Task: estimate the GGA-PBEsol result for cubic Fr2AgAsCl6 (space group Fm-3m, No. 225).
Answer: B0 33 GPa

Q: What does PET-OMat-S (machine-learned potential) give for VPdGa2 (space group P4/mmm)?
A: The stiffness matrix element C44 is 61.14 GPa, the Poisson's ratio νH in the Hill approximation is 0.356, the polycrystalline longitudinal sound velocity is 4.803 km/s, the polycrystalline transverse sound velocity is 2.271 km/s and the θD from elastic constants is 311.2 K.

Task: estimate the r²SCAN result for monoclinic MgRuGe2O6 (space group C2/m, No. 12).
Answer: heat of formation -1.56 eV/atom

Task: estimate the r²SCAN result for rhombohedral ordered In0.6Ga0.4P0.8Sb0.2 (space group R3m, No. 160) (+0.8% biaxial strain in the (0001) plane).
Answer: volume 25.5 Å3/atom

Q: What does r²SCAN give for trigonal SrIrRhSe6 (space group P312, No. 149) (remark: without LO-TO splitting)?
A: The highest-frequency Γ mode without LO–TO splitting is 218 1/cm.

Task: estimate the HSE result for rhombohedral CrAlH6 (space group R-3, No. 148).
Answer: lowest zone-center optical phonon frequency (negative if imaginary) 282.3 1/cm

Q: What does GGA-PBEsol give for rhombohedral PdMnO2 (space group R-3m, No. 166) (remark: doubtful)?
A: The volume is 10.4 Å3/atom.

Q: What does PET-OMat-S (machine-learned potential) give for CoNiSn2 (space group P-3m1)?
A: The B0 is 112 GPa.

Q: What does BEEF-vdW give for orthorhombic ordered Ta0.5Nb0.5Mo4 (space group Cmmm, No. 65) (+2% biaxial strain in the (001) plane) (remark: doubtful)?
A: The density of states within about 0.2 eV of the Fermi energy is 0.520 states/eV per atom and the E_strain is 13.10 meV/atom.

Task: estimate the WC result for pyrite-type lead dioxide.
Answer: volume 13.4 Å3/atom
In experiments on PbO2 (P42/mnm), the volume is 13.87 Å³/atom (diffraction).

Task: estimate the r²SCAN result for trigonal Ti2N (dititanium nitride) (space group P-3m1, No. 164) (remark: without LO-TO splitting).
Answer: highest-frequency Γ mode without LO–TO splitting 571 1/cm

Q: What does r²SCAN give for cubic TiPdZnIn (space group F-43m, No. 216)?
A: The ρ is 8.481 g cm⁻³, the average nearest-neighbor distance is 2.771 Å, the lattice parameter along the a axis is 6.399 Å and the ⟨dNN⟩ (Zn site, 8-fold coordination) is 2.771 Å.